Computed values

monoclinic Co1 Fe2 Mn3 in Cm, #8 by BEEF-vdW -> DOS near EF (about ±0.2 eV) 1.258 states/eV per atom, spin polarisation of the electronic states near the Fermi level 35.77 %, largest on-site spin moment 2.180 μ_B
tetragonal Ni2 Pd1 Si2 in I4/mmm, #139, external pressure of 4 GPa by v2-sregTM -> DOS near EF (about ±0.2 eV) 0.599 states/eV per atom
trigonal Au1 Ga3 Sc2 in P3m1, #156 by MN15-L -> DOS near EF (about ±0.2 eV) 0.261 states/eV per atom
tetragonal Bi1 Sc1 Zr1 in I4/mmm, #139, (110) biaxial strain, ε = -1.5% by PBEsol -> DOS near EF (about ±0.2 eV) 0.996 states/eV per atom, E_strain 6.430 meV/atom, mean in-plane stress σ∥ (positive = tensile) -2.933 GPa
monoclinic Mo5 Nb2 in C2/m, #12 by HSE06 -> DOS near EF (about ±0.2 eV) 0.413 states/eV per atom
hexagonal vanadium digermanide (VGe2) in P6_222, #180 by HISS -> DOS near EF (about ±0.2 eV) 0.383 states/eV per atom, total energy with respect to the MoSi2 structure type -61.77 meV/atom
monoclinic ordered Hf0.5Ti0.5SeTe in Cm, #8 by rVV10 -> DOS near EF (about ±0.2 eV) 0.305 states/eV per atom, Hill-averaged shear modulus GH 19.31 GPa, Hill Young's modulus EH 48.28 GPa, ν_VRH 0.250
cubic indium(II) telluride (InTe) in Fm-3m, #225 by rev-vdW-DF2 -> DOS near EF (about ±0.2 eV) 0.492 states/eV per atom, avg. Fermi velocity vF 9.508 10⁵ m/s
orthorhombic Ga1 Ti5 in Cmmm, #65 by r2SCAN -> DOS near EF (about ±0.2 eV) 1.188 states/eV per atom, Hill-averaged shear modulus GH 51.96 GPa, Hill Young's modulus EH 136.0 GPa, ν_VRH 0.309, speed of sound (longitudinal, polycrystalline) 6.029 km/s, shear sound speed (polycrystalline) 3.171 km/s
orthorhombic B3 Zr2 in Cmcm, #63, [001] axis strained uniaxially by +1% by r2SCAN -> DOS near EF (about ±0.2 eV) 0.356 states/eV per atom, E_strain 1.707 meV/atom, uniaxial normal stress (compression negative) 4.630 GPa
Co3Ni2 in R-3m by PBEsol -> DOS near EF (about ±0.2 eV) 1.123 states/eV per atom, spin polarisation of the electronic states near the Fermi level -72.31 %, largest on-site spin moment 1.658 μ_B
hexagonal ordered Hf2Sc0.5Ga0.5N in P-6m2, #187 by LAK -> DOS near EF (about ±0.2 eV) 0.453 states/eV per atom
monoclinic B4 Ti3 V1 in Cm, #8, [100] axis strained uniaxially by -0.75% by TM -> DOS near EF (about ±0.2 eV) 0.484 states/eV per atom
hcp Ni in P63/mmc by rMS-RPBEl -> DOS near EF (about ±0.2 eV) 1.199 states/eV per atom, avg. Fermi velocity vF 3.337 10⁵ m/s, spin polarisation of the electronic states near the Fermi level -73.18 %, largest on-site spin moment 0.714 μ_B; vs experiment: Ni (Fm-3m): ordered moment = 0.62 μB (for Ni, neutron scattering)
trigonal Se2 Te4 Ti2 Zr1 in P3m1, #156, (0001) biaxial strain, ε = -1.6% by LDA -> DOS near EF (about ±0.2 eV) 0.790 states/eV per atom
rhombohedral Ge2 P2 Sr1 in R-3m, #166 by r²SCAN+rVV10 -> DOS near EF (about ±0.2 eV) 0.038 states/eV per atom
Mn2Ru3Pt2Ni3 in P4/mmm by WC -> DOS near EF (about ±0.2 eV) 1.242 states/eV per atom, spin polarisation of the electronic states near the Fermi level -0.25 %, largest on-site spin moment 3.166 μ_B
tetragonal B2 Cd1 Te4 in I422, #97, lattice fixed to that of PbB2Te4 by AM05 -> DOS near EF (about ±0.2 eV) 0.131 states/eV per atom
tetragonal N1 Ta1 Ti1 in P4/nmm, #129 by HSE12 -> DOS near EF (about ±0.2 eV) 0.358 states/eV per atom
tetragonal Cu2 Mn1 Se4 Y1 in I-42m, #121 by LDA -> DOS near EF (about ±0.2 eV) 0.525 states/eV per atom, spin polarisation of the electronic states near the Fermi level 99.21 %, largest on-site spin moment 3.755 μ_B
monoclinic C4 Hf1 Mo1 Ti2 in C2/m, #12 by v2-sregTM -> DOS near EF (about ±0.2 eV) 0.331 states/eV per atom
orthorhombic germanium carbide (GeC) in Imm2, #44 by rev-vdW-DF2 -> DOS near EF (about ±0.2 eV) 0.257 states/eV per atom
AgAl in P6/mmm, on the lattice of AgIn by PBEsol (remark: doubtful) -> DOS near EF (about ±0.2 eV) 0.386 states/eV per atom
rhombohedral Fe3 V1 Zr2 in R-3m, #166, 120° magnetically ordered state by WC -> DOS near EF (about ±0.2 eV) 1.156 states/eV per atom, largest on-site spin moment 0.001 μ_B